Computed values

Within r2SCAN+D3(BJ)+SOC, Cs2ZrCl6 (cesium zirconium chloride) in P-3m1, no. 164 (+0.5% uniaxial strain along [1-100]) is found to have a calculated bandgap of 4.04 eV. In experiments on Cs2ZrCl6 (Fm-3m), the optical gap is 4.77 eV (nanostructure, UV-visible absorption onset).
Within r2SCAN+SOC, ZrNiCuAl in P-6m2, no. 187 is found to have a calculated bandgap of 0.00 eV.
Within HSE12, CaCu2Si2N in Fmmm, no. 69 is found to have a calculated bandgap of 0.00 eV.
CaTiV2O8 in I-4m2, no. 119 (on the lattice of CaZrV2O8) was studied in hybrid DFT (HSE06), where its calculated bandgap equals 2.94 eV.
In2NAs in Pmc21, no. 26 was studied in HISS, where its calculated bandgap equals 0.00 eV.
Within HSEsol, Al3B3P4As2 in P3m1, no. 156 is found to have a calculated bandgap of 0.90 eV.
BaAuSn in P63/mmc, no. 194 (+0.75% biaxial strain in the (11-20) plane) was studied in HSEsol, where its calculated bandgap equals 0.00 eV.
Within RS-DDH, YAgSSe in R-3m is found to have a calculated bandgap of 2.41 eV.
Within r2SCANh, Al2O3 (alumina) in R-3, no. 148 is found to have a calculated bandgap of 7.81 eV. In the lab, Al2O3 (R-3c) shows a band gap of 9.0 eV.
NiO2 in P63mc (-1.5% biaxial strain in the (0001) plane) was studied in Hartree-Fock, where its calculated bandgap equals 11.68 eV.
Within rVV10, TaS2 in R-3m is found to have a calculated bandgap of 0.00 eV.
ZrAuAl in P63/mmc, no. 194 (+1.5% uniaxial strain along [11-20]) was studied in BEEF-vdW, where its calculated bandgap equals 0.00 eV.